Simulation summary

HfZr4WN6 in Pm by DFT (PBEsol) -> crystallographic density D_x 9.870 g/cm³, mean distance to the closest neighbouring atom 2.218 Å, cell length a 5.499 Å, unit-cell parameter b 3.195 Å, c-axis length 7.770 Å, β (conventional cell) 90.24 deg
beta-Mg3As2 in P-3m1 by DFT (r2SCAN) -> crystallographic density D_x 3.494 g/cm³, mean distance to the closest neighbouring atom 2.663 Å, cell length a 4.261 Å, c-axis length 6.735 Å, ⟨d⟩ from the As site to its 7 NNs 2.758 Å [experiment: a = 4.26, c = 6.738 Å (hexagonal high-temperature modification); Mg3As2 (cubic, Ia-3): density = 3.148 g/cm³ (298 K)]
trigonal K2GeF6 by DFT (r2SCAN) -> crystallographic density D_x 3.497 g/cm³, mean distance to the closest neighbouring atom 2.032 Å, cell length a 5.610 Å, c-axis length 4.614 Å, ⟨d⟩ from the Ge site to its 6 NNs 1.806 Å [experiment: density = 3.32 g/cm³, a = 5.63, c = 4.66 Å (J1_13 type)]
Ti3Nb2Al11 in P4mm by DFT (PBEsol) -> crystallographic density D_x 4.158 g/cm³, mean distance to the closest neighbouring atom 2.746 Å, cell length a 3.883 Å, c-axis length 16.59 Å, ⟨d⟩ from the Nb site to its 12 NNs 2.820 Å
ScGaAl2O6 in R3 by DFT (PBEsol) -> crystallographic density D_x 4.663 g/cm³, mean distance to the closest neighbouring atom 1.897 Å, cell length a 4.969 Å, c-axis length 13.22 Å, ⟨d⟩ from the Ga site to its 6 NNs 2.010 Å
SiSe2 in P6_222 by DFT (r2SCAN) -> crystallographic density D_x 3.244 g/cm³, mean distance to the closest neighbouring atom 2.298 Å, cell length a 6.715 Å, c-axis length 7.316 Å, ⟨d⟩ from the Se site to its 2 NNs 2.298 Å [experiment: SiSe2 (Ibam): density = 3.65 g/cm³]
CdSnO2 in P4/nmm by rVV10 -> crystallographic density D_x 6.383 g/cm³, mean distance to the closest neighbouring atom 2.262 Å, cell length a 4.105 Å, c-axis length 8.125 Å, ⟨d⟩ from the Cd site to its 4 NNs 2.243 Å
anatase-type SnO2 in I41/amd by DFT (PBEsol) -> crystallographic density D_x 6.104 g/cm³ [experiment: SnO2 (tetragonal, P42/mnm): density = 6950 kg/m³ (293 K)]
Rb2PtC2 in P-3m1 by DFT (r2SCAN) -> crystallographic density D_x 4.930 g/cm³, mean distance to the closest neighbouring atom 2.164 Å, cell length a 5.400 Å, c-axis length 5.203 Å, ⟨d⟩ from the Rb site to its 3 NNs 3.158 Å [experiment: a = 5.369, c = 5.224 Å (diffraction)]
PtCoNiPdSi8 in R3m by DFT (PBE) -> crystallographic density D_x 6.067 g/cm³, mean distance to the closest neighbouring atom 2.367 Å, cell length a 3.942 Å, c-axis length 39.29 Å, ⟨d⟩ from the Pt site to its 8 NNs 2.490 Å
δ-TiN, biaxially strained by -1% in the (001) plane by DFT (PBEsol) -> crystallographic density D_x 5.611 g/cm³, mean distance to the closest neighbouring atom 2.082 Å, d_min(N–first shell) 2.082 Å, first-shell N bond distance (max.) 2.112 Å, strain perpendicular to the (001) plane 0.413 % [experiment: unstrained TiN (face-centred cubic, Fm-3m): density = 5.4 g/cm³ (298 K)]
IrNi3GeSi3 in Pm by DFT (PBEsol) -> crystallographic density D_x 8.519 g/cm³, mean distance to the closest neighbouring atom 2.316 Å, cell length a 5.241 Å, unit-cell parameter b 3.364 Å, c-axis length 5.805 Å, β (conventional cell) 90.04 deg
D0c Pt3Al by DFT (PBEsol) -> crystallographic density D_x 17.47 g/cm³, mean distance to the closest neighbouring atom 2.618 Å, cell length a 5.456 Å, c-axis length 7.819 Å, shortest Pt–X distance (X any atom) 2.581 Å [experiment: Pt3Al (phase not stated): density = 17.453 g/cm³ (X-ray)]
CSi3 in P-4m2 by DFT (PBE) -> crystallographic density D_x 2.688 g/cm³, mean distance to the closest neighbouring atom 2.067 Å, cell length a 3.438 Å, c-axis length 5.031 Å, ⟨d⟩ from the C site to its 4 NNs 1.996 Å
Mn3Co2Ni in Cmmm by DFT (PBEsol) -> crystallographic density D_x 8.300 g/cm³, mean distance to the closest neighbouring atom 2.444 Å, cell length a 3.997 Å, unit-cell parameter b 11.98 Å, c-axis length 2.852 Å, ⟨d⟩ from the Mn site to its 14 NNs 2.617 Å
PbOsPAs in P3m1 by DFT (PBEsol) -> crystallographic density D_x 8.859 g/cm³, mean distance to the closest neighbouring atom 2.419 Å, cell length a 3.660 Å, c-axis length 8.132 Å, ⟨d⟩ from the Os site to its 4 NNs 2.255 Å
Sc2CO in R3m by DFT (PBE) -> crystallographic density D_x 3.212 g/cm³, mean distance to the closest neighbouring atom 2.101 Å, cell length a 3.553 Å, c-axis length 16.73 Å, ⟨d⟩ from the Sc site to its 4 NNs 2.148 Å
InScN2 in P3m1 by DFT (PBE) -> crystallographic density D_x 5.122 g/cm³, mean distance to the closest neighbouring atom 2.132 Å, cell length a 3.586 Å, c-axis length 21.87 Å, ⟨d⟩ from the Sc site to its 4 NNs 2.120 Å
InCuNiSn in F-43m by DFT (PBEsol) -> crystallographic density D_x 8.684 g/cm³, mean distance to the closest neighbouring atom 2.806 Å, cell length a 6.480 Å, ⟨d⟩ from the In site to its 8 NNs 2.806 Å
Mn6InZnN2 in P4/mmm by DFT (LDA) -> crystallographic density D_x 8.531 g/cm³, mean distance to the closest neighbouring atom 2.016 Å, cell length a 3.743 Å, c-axis length 7.471 Å, ⟨d⟩ from the In site to its 12 NNs 2.680 Å
Al8Te3Se3S2 in Pm by PBE+D3(BJ) -> crystallographic density D_x 3.587 g/cm³, mean distance to the closest neighbouring atom 2.447 Å, cell length a 6.569 Å, unit-cell parameter b 3.821 Å, c-axis length 16.61 Å, β (conventional cell) 92.00 deg
fluorite-type CoSi2 in Fm-3m, biaxially strained by +1.5% in the (001) plane by DFT (PBE) -> crystallographic density D_x 4.914 g/cm³, mean distance to the closest neighbouring atom 2.329 Å, d_min(Si–first shell) 2.329 Å, first-shell Si bond distance (max.) 2.329 Å, strain perpendicular to the (001) plane -1.823 % [experiment: unstrained CoSi2 (cubic, Fm-3m): density = 4.94 g/cm³ (theoretical density)]
B2 LiAu by DFT (PBEsol) -> crystallographic density D_x 11.71 g/cm³, mean distance to the closest neighbouring atom 2.658 Å, cell length a 3.069 Å, ⟨d⟩ from the Li site to its 8 NNs 2.658 Å
Al3GaP4 in P-43m, uniaxial strain ∥ [001]: -0.75% by DFT (PBEsol) -> crystallographic density D_x 2.803 g/cm³, mean distance to the closest neighbouring atom 2.363 Å, d_min(Al–first shell) 2.364 Å, first-shell Al bond distance (max.) 2.365 Å, mean lateral strain ε_lat 0.253 %